Simulation summary

Cu2NiZnTe4 (I-42m, no. 121), Cr_Cu center, site fraction 1/8 by HSE => largest atomic spin magnetic moment 3.708 Bohr magnetons
MgLa2CoO6 (R-3) by PBEsol+SOC => largest atomic spin magnetic moment 0.745 Bohr magnetons, largest orbital moment magnitude on any atom 0.083 Bohr magnetons
PdCo2RhO6 (R3) by HSE => largest atomic spin magnetic moment 2.686 Bohr magnetons
KNaGdTaO5 (P4/nmm, no. 129) by HISS => largest atomic spin magnetic moment 6.953 Bohr magnetons
HoAu2 (I4/mmm, no. 139) by PBEsol+U => largest atomic spin magnetic moment 3.965 Bohr magnetons; vs experiment: ordered moment = 6.4 μB (for Ho, neutron powder diffraction)
In7GaP7As (Pm, no. 6), V_In× center (site 5 of 7), supercell of 32 atoms by DFT-LDA => largest atomic spin magnetic moment 0.222 Bohr magnetons
MnFe3Se4 (P-42m) by HSE03 => largest atomic spin magnetic moment 3.789 Bohr magnetons
CrPd2O6 (C2/m, no. 12), nanosheet, N = 2 layers by N12 => largest atomic spin magnetic moment 1.957 Bohr magnetons
rubidium nickel tribromide (RbNiBr3) (P63/mmc, no. 194), (10-10)-oriented surface, 12.5 Å thick by GGA-PBEsol (remark: not the ground state) => largest atomic spin magnetic moment 1.370 Bohr magnetons
CsInVCl6 (P312), (11-20) surface, 13.0 Å film by HISS (remark: not the ground state) => largest atomic spin magnetic moment 2.640 Bohr magnetons
UFeAs2 (P4/nmm), (100) surface, 5.9 Å film by GGA-PBEsol (remark: doubtful) => largest atomic spin magnetic moment 1.431 Bohr magnetons
orthorhombic barium vanadium sulfide by r²SCAN (remark: doubtful: this method may have relaxed the cell to another structure than the given one) => largest atomic spin magnetic moment 0.969 Bohr magnetons
Ba2FeGe2O7 (P-421m, no. 113) by r²SCAN => largest atomic spin magnetic moment 3.445 Bohr magnetons
calcium metavanadate (CaV2O6) (C2/m, no. 12), Ge_O center (site 3 of 3), site fraction 1/18 by MVS (remark: doubtful: differences from other cells or methods may come from unequal k-meshes, smearings or other settings) => largest atomic spin magnetic moment 0.993 Bohr magnetons
BaRuCoO5 (C2/c, no. 15) by HSE (remark: doubtful) => largest atomic spin magnetic moment 2.947 Bohr magnetons
KNaSmNbO5 (P4/nmm, no. 129), (100)-oriented surface, 5.6 Å thick by r²SCAN => largest atomic spin magnetic moment 4.858 Bohr magnetons
Sc6ReO12 (R-3, no. 148), (10-11)-oriented surface, 11.7 Å thick by vdW-DF-cx => largest atomic spin magnetic moment 0.640 Bohr magnetons
Sr3HfFe2O9 (P-3m1), Ru substituting for Fe, 1 in 6 by PBEsol+U (remark: doubtful: the cells may differ in a second way, such as a distortion that only some of them made, so their differences needn't come from the stated change) => largest atomic spin magnetic moment 3.920 Bohr magnetons
vanadium(III) chloride (VCl3) (R-3, no. 148), nanosheet, 1L by r²SCAN => largest atomic spin magnetic moment 1.861 Bohr magnetons
CrTiSiN (R3m, no. 160), (11-20)-oriented surface, 5.8 Å thick by r²SCAN (remark: doubtful) => largest atomic spin magnetic moment 2.800 Bohr magnetons
EuZnSbF (P4/nmm, no. 129) by HSE12 => largest atomic spin magnetic moment 6.875 Bohr magnetons
LiVTiSe4 (Cm), (010) surface, 8.7 Å film by r²SCAN (remark: doubtful) => largest atomic spin magnetic moment 1.771 Bohr magnetons
VCl2I (Cmcm, no. 63) by HSE => largest atomic spin magnetic moment 1.860 Bohr magnetons
La2ZnVO6 (R-3, no. 148), (11-20)-oriented surface, 8.4 Å thick by GGA-PBEsol (remark: doubtful: the result may have an error that comes from the set-up or the analysis) => largest atomic spin magnetic moment 0.874 Bohr magnetons
Ti4IrCo (P4/mmm, no. 123) by GGA-PBEsol (remark: doubtful: the run may have ended in a false, metastable or unconverged electronic or spin state) => largest atomic spin magnetic moment 0.000 Bohr magnetons
ZnCuCr4Se8 (F-43m, no. 216) by HSE => largest atomic spin magnetic moment 3.117 Bohr magnetons; vs experiment: Cu0.5Zn0.5Cr2Se4 (alloy, Fd-3m): ordered moment = 2.49 μB (for Cr, low-temperature neutron diffraction)
beta-cobalt pyroarsenate by r²SCAN+rVV10 => largest atomic spin magnetic moment 2.672 Bohr magnetons
barium cobaltite (BaCoO3) (Cmcm, no. 63), (100)-oriented surface, 5.7 Å thick by HSEsol => largest atomic spin magnetic moment 2.153 Bohr magnetons
CsMoO3 (P21/m, no. 11), (110)-oriented surface, 8.0 Å thick by HSE => largest atomic spin magnetic moment 0.936 Bohr magnetons
B2 uranium arsenide, (110)-oriented surface, 9.8 Å thick by HSE (remark: doubtful: the result may have an error that comes from the set-up or the analysis) => largest atomic spin magnetic moment 2.494 Bohr magnetons
Ag2MnI4 (P-42m) by optPBE-vdW => largest atomic spin magnetic moment 4.232 Bohr magnetons
vacancy-ordered double perovskite cesium tellurium bromide, V_Cs× center, supercell of 36 atoms by GGA-PBEsol (remark: doubtful: the cell's symmetry or starting geometry may have kept it from a lower structure) => largest atomic spin magnetic moment 0.032 Bohr magnetons